r²SCAN+D3(BJ) gives C6H18AlCl3N2 in Pnma (-1% uniaxial strain along [100]) a volume per atom of 9.8 Å^3/atom. In the lab, unstrained C6H18AlCl3N2 (Pnma) shows a volume of 10.38 Å³/atom (203 K, diffraction).
MN12-SX gives Cl3CsLi2 in P-4m2 a theoretical direct band gap of 6.284 eV.
DFT (PBEsol) gives orthorhombic BaSi2 in Pnma ((010)-plane biaxial strain: +1.5%, cell clamped out of plane) a harmonic mean of the directional hole effective masses of 0.472 mₑ, an energy relative to the unstrained structure of 2.905 meV/atom and a mean in-plane stress (negative in compression) of 1.085 GPa.
r2SCAN meta-GGA predicts that BSb2Ti2Zr4 in Amm2 ((100)-plane biaxial strain: -1%) has an electronic density of states near the Fermi level (within about 0.2 eV) of 0.310 states/eV per atom, an energy relative to the unstrained structure of 2.765 meV/atom and a mean in-plane stress (negative in compression) of -2.469 GPa.
PET-OMAD-S (machine-learned potential) gives Ge3Se2Sn2Te3 in C2/m a GH of 29.77 GPa, a Young's modulus E in the Hill approximation of 74.53 GPa, a Poisson's ratio (Voigt–Reuss–Hill average) of 0.252, a polycrystalline P-wave velocity of 3.753 km s⁻¹, a polycrystalline transverse sound velocity of 2.161 km s⁻¹ and a Debye temperature (elastic) of 241.3 K.
r2SCAN meta-GGA gives Cu2MgS2Se2Sn in C2 a mass density of 4.598 g cm⁻³, an average nearest-neighbor distance ⟨dNN⟩ of 2.369 Å, a unit-cell edge length a of 12.45 Å, a unit-cell parameter b of 5.649 Å, a lattice constant c of 5.663 Å and a β (conventional cell) of 116.8 degrees.
r2SCAN meta-GGA predicts that Aurivillius-phase BaBi2Nb2O9 has an energy at which optical absorption first reaches 10 per micrometre of 3.550 eV, a reflectance R at λ = 589 nm of 19.62 %, an index of refraction n for 589 nm light of 2.590, an imaginary part of the refractive index at 589 nm of 0.000, an index of refraction n for 193 nm light of 1.826 and an imaginary part of the refractive index at 193 nm of 1.669.
HSE06 hybrid DFT gives Pb8SSe7 in P-6m2 a formation energy of -0.51 eV per atom.
DFT (PBEsol) predicts that WZr8 in I4/mmm has a formation energy of 0.08 eV per atom.
DFT (PBEsol) predicts that TaNb3Mo3Al in R3 (-0.75% biaxial strain in the (11-20) plane) has a theoretical energy gap of 0.00 eV.
DFT (PBEsol) gives InRu4Sc5 in P4/mmm an electronic density of states near the Fermi level (within about 0.2 eV) of 0.625 states/eV per atom, a GH of 54.41 GPa, a Young's modulus E in the Hill approximation of 142.3 GPa, a stiffness matrix element C11 of 235.6 GPa, a stiffness matrix element C12 of 82.12 GPa and a stiffness matrix element C13 of 85.54 GPa.
optB88-vdW gives C28H10F8Se4 in P21/c (on the lattice of C28H10F8S4) (remark: doubtful: the result may owe much to the strain of another method's geometry) an effective mass of electrons of 3.57 mₑ.
DFT (PBEsol) predicts that VZnGa2 in I-4m2 has a frequency of the lowest Γ-point optical mode (negative values denote imaginary frequencies) of 120.8 cm-1.
HSE06 hybrid DFT gives PtSTe in F-43m a theoretical direct band gap of 1.438 eV, a GH of 26.16 GPa, a Young's modulus E in the Hill approximation of 67.01 GPa, a stiffness matrix element C11 of 75.57 GPa, a stiffness matrix element C12 of 38.67 GPa and a stiffness matrix element C44 of 33.05 GPa.
rev-vdW-DF2 predicts that Ge2SnSe2Te2 in C2/m has a mass density of 5.903 g cm⁻³, an average nearest-neighbor distance ⟨dNN⟩ of 2.668 Å, a unit-cell edge length a of 12.26 Å, a unit-cell parameter b of 3.917 Å, a lattice constant c of 8.789 Å and a β (conventional cell) of 115.4 degrees.
r2SCAN meta-GGA gives ZrWNbC3 in P3m1 a volume per atom of 11.5 Å^3/atom.
r2SCAN meta-GGA predicts that γ-NOTa (applied [100]–[010] shear of +2.25%) (remark: doubtful) has a harmonic mean of the directional hole effective masses of 1.140 mₑ.
mBEEF gives N2Si in Pa-3 ([001] axis strained uniaxially by +2.4%) a harmonic mean of the directional hole effective masses of 0.707 mₑ, an energy relative to the unstrained structure of 8.309 meV/atom and a uniaxial stress σ (positive in tension) of 15.61 GPa.
rev-vdW-DF2 gives CaBrCl in Cmmm (remark: without LO-TO splitting) an ω_max(Γ) of 236 cm-1.
DFT (PBEsol) predicts that GaNb15 in Pm-3m has a formation energy of -0.04 eV per atom.
r2SCAN meta-GGA predicts that Sc3Hf2TaCo6 in Cmmm has a net spin moment of 0.35 Bohr magnetons per atom.
SevenNet-0 (machine-learned potential) gives Pd7Cu in Fm-3m a formation energy of -0.04 eV per atom.
r2SCAN meta-GGA gives Nb11Ti in Cmmm ([100] axis strained uniaxially by -3%) an avg. transverse strain εT of 1.418 %.
DFT (PBEsol) predicts that Al2B2Nb3W in P3m1 has an incompressibility of 173 GPa.
DFT-LDA gives PtS6SnTi in R3 ((0001)-plane biaxial strain: -1%) an effective mass of electrons of 1.07 mₑ.
GLLB-SC predicts that AsB3P2 in Pmm2 has a harmonic mean of the directional hole effective masses of 0.274 mₑ.
OFR2 predicts that Fe3Sn in Pm-3m has a net spin moment of 1.77 Bohr magnetons per atom. Measurements on Fe3Sn (P63/mmc) find a saturation moment per atom of 1.7 μB (single crystal, 2 K, SQUID magnetometry).
DFT-LDA predicts that Cu4NiZn2 in R3m (with the lattice vectors of NiAg2Cu4) has an electronic density of states near the Fermi level (within about 0.2 eV) of 0.465 states/eV per atom.
DFT (PBEsol) gives Co3IrNi in Imm2 ((010)-plane biaxial strain: -1%) a theoretical energy gap of 0.00 eV.
M06-SX gives C6HfSi4Zr in Cm a theoretical direct band gap of 1.309 eV.
AM05 gives AgAl6Co2Cu in P3m1 (at 6 gigapascals) a volume per atom of 14.0 Å^3/atom.
HSE06+D3(BJ) predicts that GeSeTa2Te in P3m1 (remark: doubtful: it includes the strain energy of another functional's geometry) has a formation energy of -0.37 eV per atom.